DFT results

Zn10Ni3O16 (No. 12) was studied in r²SCAN, where its volume equals 10.1 Å³/atom.
Within r²SCAN, WGe2 (No. 62) (NM calculation) is found to have a volume of 15.7 Å³/atom.
AgZnGeTe3 (P21/c) was studied in r²SCAN, where its volume equals 31.5 Å³/atom.
Within r²SCAN, Zr2Al5Si (P4/mmm) is found to have a volume of 17.0 Å³/atom.
Bi6SeO12 (No. 148) was studied in r²SCAN, where its volume equals 15.1 Å³/atom.
Cu5ZnTi4Ta4O24 (No. 16) was studied in r2SCAN+U, where its volume equals 10.9 Å³/atom.
Within r²SCAN, PtBe4Zn (No. 216) is found to have a volume of 9.7 Å³/atom.
Sn(BF4)2 (No. 5) was studied in HSE06+D3, where its volume equals 13.4 Å³/atom.
Within r²SCAN, Mg2ScNbO6 (No. 146) is found to have a volume of 11.0 Å³/atom.
Ti6IrNbO16 (C2) was studied in r2SCAN+U, where its volume equals 10.7 Å³/atom.
Within r²SCAN, KReN2 (P63/mmc) is found to have a volume of 11.9 Å³/atom.
In the lab, NdB3O6 (C2/c) shows a volume of 10.18 Å³/atom (diffraction). Within r²SCAN, α-NdB3O6 is found to have a volume of 10.2 Å³/atom.
Within r²SCAN, Y3InC2 (Pmmn) is found to have a volume of 21.2 Å³/atom.
MnGe2O6 (No. 136) was studied in r2SCAN+U, where its volume equals 9.3 Å³/atom.
Within rev-vdW-DF2, ZrCuBi (No. 129) is found to have a volume of 21.6 Å³/atom.
Within r2SCAN+rVV10, pyrite-type ZnO2 is found to have a volume of 9.5 Å³/atom.
Zr3AsS5 (No. 12) was studied in r2SCAN+rVV10, where its volume equals 23.0 Å³/atom.
CsTa3Te3 (No. 11) was studied in rev-vdW-DF2, where its volume equals 30.6 Å³/atom.
Co4Si3O12 (No. 122) was studied in r²SCAN, where its volume equals 9.2 Å³/atom.
Within r²SCAN, Mg2HfAlB8 (No. 191) is found to have a volume of 9.4 Å³/atom.
Experiment gives CsGaS2 (C2/c) a volume of 30.83 Å³/atom (diffraction). Within r2SCAN+rVV10, CsGaS2-mC16 is found to have a volume of 30.2 Å³/atom.
AlC2P (No. 26) was studied in r²SCAN, where its volume equals 10.5 Å³/atom.
SrBiScHfO6 (Pc) was studied in r²SCAN, where its volume equals 13.6 Å³/atom.
Experiment gives CsInTe2 (C2/c) a volume of 42.56 Å³/atom (293 K, diffraction). CsInTe2 (I-42d) was studied in r2SCAN+rVV10, where its volume equals 42.4 Å³/atom.
ZnTiN2 (No. 8) was studied in r2SCANh, where its volume equals 10.6 Å³/atom.
Within r²SCAN, AuAlSeS (No. 160) is found to have a volume of 21.1 Å³/atom.
Zn3SiAs4 (No. 121) was studied in r2SCAN+rVV10, where its volume equals 21.5 Å³/atom.
Within r2SCAN+U, CoAl(BO3)2 (No. 13) is found to have a volume of 7.9 Å³/atom.
When NbN (Fm-3m) is measured, the volume is 10.50 Å³/atom (diffraction). δ-NbN was studied in r²SCAN, where its volume equals 10.7 Å³/atom.
SrNiH3 (No. 221) was studied in r²SCAN, where its volume equals 9.8 Å³/atom.
Within r²SCAN, La3Cu3BiSb3 (No. 161) is found to have a volume of 24.5 Å³/atom.
Tl2In2(PO4)2(SO4) (No. 19) was studied in HSE, where its volume equals 14.3 Å³/atom.